* CaNb₄O₈ (Cm): r2SCAN atomic volume 12.3 A^3/atom
* LiTiVO₄ (Imma): r²SCAN+U atomic volume 10.5 A^3/atom
* LaCu₂In₂ (C2/m): r²SCAN+rVV10 atomic volume 21.3 A^3/atom
* ZrMo2Al4 (I4/mmm): r2SCAN atomic volume 16.4 A^3/atom
* Sr₄Nb₂O₉ (P6₃/m): HSE06 atomic volume 15.6 A^3/atom
* Sr2HgN (Cmcm): r2SCAN atomic volume 25.3 A^3/atom
* MgZrBi (P4/nmm): r²SCAN+rVV10 atomic volume 23.7 A^3/atom
* alpha2-Ti₃Al: PBEsol atomic volume 16.1 A^3/atom [observed: volume 16.72 Å³/atom (300 K, diffraction)]
* MgZn4Te5 (I-4): HSE06 atomic volume 29.9 A^3/atom
* GdAl₂₂O₃₄ (P-1): r2SCAN atomic volume 10.7 A^3/atom
* Li₂BaGeSe₄ (I-42m): r2SCAN atomic volume 25.9 A^3/atom
* Pd₈InTe₂ (P4mm): r2SCAN atomic volume 17.2 A^3/atom
* CaMn(CO₃)₂ (R-3): r²SCAN+U atomic volume 11.2 A^3/atom
* BiSb₂Te₃ (P-3m1): HSE06+D3 atomic volume 30.9 A^3/atom
* HfZrCu2Ga2 (P-6m2): r2SCAN atomic volume 16.3 A^3/atom
* CrNbO₅ (P4/n): r²SCAN+U+rVV10 atomic volume 12.7 A^3/atom
* HgPt₂Te₃ (P-3m1): r²SCAN+rVV10 atomic volume 24.6 A^3/atom
* TcIr₄ (I4/m): revTPSS atomic volume 14.0 A^3/atom
* LaPt₃Si (P4mm): r2SCAN atomic volume 18.7 A^3/atom
* Cu₂CdGeTe₂S₂ (C2): HSEsol atomic volume 23.3 A^3/atom
* ThSc₂ (R-3m): r2SCAN atomic volume 27.1 A^3/atom
* CoAl₂O₄ (Fd-3m): r²SCAN+U atomic volume 9.5 A^3/atom
* bixbyite Nd₂O₃: r²SCANh atomic volume 17.2 A^3/atom [observed: volume 16.97 Å³/atom (diffraction)]
* pyrochlore Lu₂Sn₂O₇: r2SCAN atomic volume 12.4 A^3/atom
* CaAgIn₄ (Cmcm): PBEsol atomic volume 24.1 A^3/atom
* Pr₄IrAl (F-43m): r2SCAN atomic volume 28.9 A^3/atom
* ZrTi2PdO (I4/mcm): r2SCAN atomic volume 14.7 A^3/atom
* LiNO₃ (R-3c): rev-vdW-DF2 atomic volume 9.6 A^3/atom
* MnFeAl (P6₃/mmc): r2SCAN atomic volume 13.4 A^3/atom
* Ag₂InAlTe₄ (I-4): r2SCAN atomic volume 32.4 A^3/atom
* B4C (Cm): r²SCAN+rVV10 atomic volume 7.2 A^3/atom
* CaYIn (P6₃/mmc): r2SCAN atomic volume 29.2 A^3/atom